First-principles data

LiAlSe2 [R3m] | PET-OMat-S (machine-learned potential) | ΔH_f: -1.0 eV/atom
O6Pb2SnTi [Pmm2, no. 25] | DFT (PBEsol) | cell volume per atom: 14 Å³/atom
anti-Ruddlesden-Popper Ca4Sb2O [I4/mmm], +0.8% biaxial strain in the (001) plane | PBE+D3(BJ) | cell volume per atom: 25 Å³/atom [experiment: unstrained Ca4Sb2O (I4/mmm): volume = 25.53 Å³/atom (diffraction)]
CdTe2Zn [P-4m2, no. 115] | Stillinger-Weber (force field) | Voigt–Reuss–Hill shear modulus: 19.91 GPa | Hill-averaged Young's modulus: 52.41 GPa | elastic stiffness c11: 81.92 GPa | elastic stiffness c12: 28.26 GPa | elastic stiffness c13: 35.47 GPa | elastic stiffness c33: 66.72 GPa
Al2NiRu [P4/mmm, no. 123] | DFT-LDA (remark: without LO-TO splitting) | ω_max(Γ): 395 cm^-1
Hg3Sn [C2/m, no. 12], same cell size and shape as In3Sn | DFT (PBEsol) (remark: without LO-TO splitting) | ω_max(Γ): 113 cm^-1
CTaTi [Imma, no. 74], +2.25% equibiaxial strain in (001), other strain components zero | DFT (PBEsol) | mean density of states in a window of roughly ±0.4 eV centred on E_F: 0.675 states/eV per atom | elastic strain energy: 16.27 meV atom⁻¹ | average in-plane normal stress (+ tensile, − compressive): 8.231 GPa
WSSe [R3m] | r²SCAN+rVV10 (remark: doubtful: it includes the strain energy of another functional's geometry) | ΔH_f: -0.8 eV/atom
O3S3Ti2Y2 [P-4m2, no. 115], P = 5 GPa | DFT (PBEsol) | dilatation ΔV/V: -4.550 %
La2O6PbSn [R-3, no. 148] | MACE-MPA-0 (machine-learned potential) | ΔH_f: -2.5 eV/atom
S8Sn3Ti [Pm, no. 6], -0.8% equibiaxial strain in (001) | PBE+D3(BJ) | distance from Sn to its farthest first-shell neighbor: 2.656 Å | perpendicular strain ε_⊥ along the (001) normal: 0.697 %
OSn, two-dimensional (2D) nanosheet, +4% in-plane uniaxial strain perpendicular to the shortest lattice vector, other dimensions fixed | DFT (PBEsol) | hole effective mass m_h* harmonically averaged over directions: 0.981 m0 | elastic strain energy: 0.390 meV atom⁻¹ | uniaxial membrane stress (negative in compression): 0.234 N/m
AlBN2 [P3m1, no. 156], -3% equibiaxial strain in (0001) | DFT (PBEsol) | ε(0): 9
SSn, two-dimensional (2D) nanosheet | DFT (PBEsol) | E_vac − E_VBM: 4.4 eV
AuSn [Pm-3m, no. 221] | r2SCAN meta-GGA | mean density of states in a window of roughly ±0.2 eV centred on E_F: 0.408 states/eV per atom | mean Fermi speed: 13.36 10⁵ m/s | structural energy difference relative to the P63/mmc form: 221.8 meV atom⁻¹
C4GeSi5 [P3m1, no. 156] | MACE-MPA-0 (machine-learned potential) | wavenumber of the lowest-lying optical phonon at the Brillouin zone centre (negative if imaginary): 50.03 cm^-1
cubic perovskite Cl3CsGe | DFT (PBEsol) | length of lattice vector a: 5.202 Å | calculated density: 3.679 g/cm3 | nearest-neighbor distance averaged over all atoms: 2.817 Å [experiment: a = 5.475 Å (cubic, 448 K); Cl3CsGe (hexagonal): density = 3.15 g/cm³ (298 K)]
GeS4Sb2, two-dimensional (2D) nanosheet | DFT-LDA (remark: doubtful) | EA: 5.1 eV
Ca3MnO4 [C2/m, no. 12], +1% equibiaxial strain in (010), other strain components zero | DFT (PBEsol) | maximum atom-resolved spin moment: 4.321 Bohr magnetons | elastic strain energy: 2.084 meV atom⁻¹ | average in-plane normal stress (+ tensile, − compressive): 2.773 GPa
NbW3S7Se [Cm], -2% uniaxial strain along [100] | PBE+D3(BJ) | cell volume per atom: 18 Å³/atom
MoSe2Te2W [P3m1, no. 156], +2.25% equibiaxial strain in (0001), other strain components zero | HSE06@PBE (remark: doubtful: the step to a band edge, which was taken from another method's bands, may not hold here) | computed minimum direct energy gap: 0.772 eV
Mo2S3Se, sheet, +1.5% uniaxial strain along a shortest lattice vector | DFT (PBEsol) (remark: doubtful) | EA: 4.0 eV
La2PtAlSn2 [Imm2], +0.8% biaxial strain in the (001) plane | DFT (PBE) | length of lattice vector a: 4.482 Å | b lattice parameter: 4.483 Å | unit-cell edge length c: 16.23 Å | calculated density: 7.511 g/cm3 | nearest-neighbor distance averaged over all atoms: 2.890 Å | shortest bond length from Sn to its first coordination sphere: 2.629 Å
Au3Pt [Pm-3m, no. 221], same cell size and shape as Ru3Pt | rev-vdW-DF2 | Voigt–Reuss–Hill shear modulus: 72.10 GPa | Hill-averaged Young's modulus: 206.0 GPa | elastic stiffness c11: 520.3 GPa | elastic stiffness c12: 463.7 GPa | elastic stiffness c44: 132.3 GPa | Poisson's ratio (Hill): 0.429
SeTeZn2 [R3m, no. 160], -2% equibiaxial strain in (0001) | Stillinger-Weber (force field) | elastic strain energy: 11.19 meV atom⁻¹ | average in-plane normal stress (+ tensile, − compressive): -3.693 GPa
Heusler MnNi2Sn | WC | mean density of states in a window of roughly ±0.2 eV centred on E_F: 0.666 states/eV per atom | mean Fermi speed: 4.376 10⁵ m/s | DOS spin polarization near E_F: -28.00 % | maximum atom-resolved spin moment: 3.452 Bohr magnetons
BiFeO3 [R3c, no. 161], +1% equibiaxial strain in (0001), other strain components zero | revTPSS (remark: not the ground state) | mean density of states in a window of roughly ±0.2 eV centred on E_F: 0.560 states/eV per atom | DOS spin polarization near E_F: -48.45 % | maximum atom-resolved spin moment: 3.220 Bohr magnetons [experiment: unstrained BiFeO3 (perovskite, R3c): ordered moment = 3.7 μB (for Fe, neutron diffraction)]
Cs2AgSbCl6 double perovskite [Fm-3m], +2% biaxial strain in the (110) plane | r2SCAN meta-GGA | electron band mass: 0.36 m0
Li2NbO6Ta [C2, no. 5], +0.75% equibiaxial strain in (001) | DFT (PBE) | cell volume per atom: 13 Å³/atom
Al3GaS6 [R3] | r2SCAN meta-GGA | electron band mass: 0.58 m0
Hf2O8SiSn [I-4m2, no. 119], -4.5% equibiaxial strain in (110), other strain components zero | DFT (PBE) | computed minimum direct energy gap: 4.418 eV
HNaS [R3m, no. 160] | DFT-LDA | structural energy difference relative to the Pbcm form: 6.97 meV atom⁻¹